DFT results

r2SCAN meta-GGA run on C15 HfNi2 (Fd-3m) finished: electronic mean free path at room temperature = 3.208 nm
PET-MAD-S 1.6 (machine-learned potential) run on Cd2Zn3Al (R-3m, No. 166) finished: modulus of rigidity (Hill average) = 12.70 GPa, Young's modulus (Voigt–Reuss–Hill average) = 35.96 GPa, elastic tensor component C11 = 110.8 GPa, elastic tensor component C12 = 75.63 GPa, elastic tensor component C13 = 52.47 GPa, elastic tensor component C33 = 80.08 GPa
PET-OMAD-S+D3(BJ) (machine-learned potential) run on β-mercury sulfide (F-43m, No. 216), +3% biaxial strain parallel to (001) finished: strain-induced change in total energy = 3.755 meV per atom, average in-plane stress (tensile positive) = 0.922 GPa
PET-MAD-S 1.6 (machine-learned potential) run on gallium tantalate (GaTaO4) (Cmmm, No. 65) finished: modulus of rigidity (Hill average) = 111.4 GPa, Young's modulus (Voigt–Reuss–Hill average) = 284.9 GPa, isotropic Poisson ratio (VRH) = 0.279, polycrystalline longitudinal sound velocity = 6.720 km/s, speed of sound (shear waves, polycrystal) = 3.724 km/s, Debye temperature from elastic constants = 558.1 K
DFT (PBEsol) run on InB3N3As (P3m1) finished: enthalpy of formation = -0.07 eV/atom
DFT (PBEsol) run on K2MgI4 (I4/mmm, No. 139) finished: bulk modulus = 15 GPa
ωB97X run on ordered Zn0.75Hg0.25S (P-43m, No. 215) (remark: doubtful: it includes the strain energy of another functional's geometry) finished: mixing energy relative to ZnS and HgS in the F-43m structure = 16.95 meV per atom
r2SCAN meta-GGA run on Cu2SiO4 (I-42d, No. 122), under biaxial strain of +1.6% in the (001) plane, other dimensions fixed finished: average DOS within approximately ±0.4 eV of the Fermi level = 0.388 states/eV per atom, spin polarisation of the electronic states near the Fermi level = -81.24 %, highest spin moment of any atom = 0.700 Bohr magnetons, strain-induced change in total energy = 5.811 meV per atom, average in-plane stress (tensile positive) = 5.080 GPa
DFT (PBEsol) run on titanium orthosilicate (TiSiO4) (C222_1, No. 20) (remark: doubtful) finished: conduction-band effective mass = 3.60 mₑ
MACE-MPA-0+D3(BJ) (machine-learned potential) run on BeCd3Te2Se2 (Cmm2) finished: modulus of rigidity (Hill average) = 15.43 GPa, Young's modulus (Voigt–Reuss–Hill average) = 41.92 GPa, highest zone-center phonon frequency of the computed cell = 437.4 cm-1, mixing energy relative to BeCd3Se4 and BeCd3Te4 in the P-43m structure = 18.29 meV per atom, isotropic Poisson ratio (VRH) = 0.359, polycrystalline longitudinal sound velocity = 3.527 km/s
DFT (PBEsol) run on ScPt2Zn (Fmmm, No. 69) (remark: doubtful: it relaxed to a cell whose proportions differ from the given one's by over 8%) finished: average DOS within approximately ±0.4 eV of the Fermi level = 0.304 states/eV per atom
DFT (PBEsol) run on Y4OS3 (Cmmm, No. 65) (remark: doubtful: the average over energy may be far from the value at the Fermi level itself, and can even change the other way) finished: average DOS within approximately ±0.2 eV of the Fermi level = 0.372 states/eV per atom
DFT (PBEsol) run on Cs2SiP2 (Ibam, No. 72), constrained to the Cs2GeP2 lattice finished: εs = 11.2
TM run on MgHfGeO5 (Cmc2_1, No. 36) finished: enthalpy of formation = -2.67 eV/atom
r2SCAN-L run on FeCr2S4 (C2/m), at 6 GPa finished: volume per atom = 13.1 Å³/atom; vs expt.: FeCr2S4 (Fd-3m) at ambient pressure: volume = 17.85 Å³/atom (diffraction)
r2SCAN+rVV10 run on MgYCo4 (F-43m, No. 216) finished: net magnetization = 0.93 Bohr magnetons per atom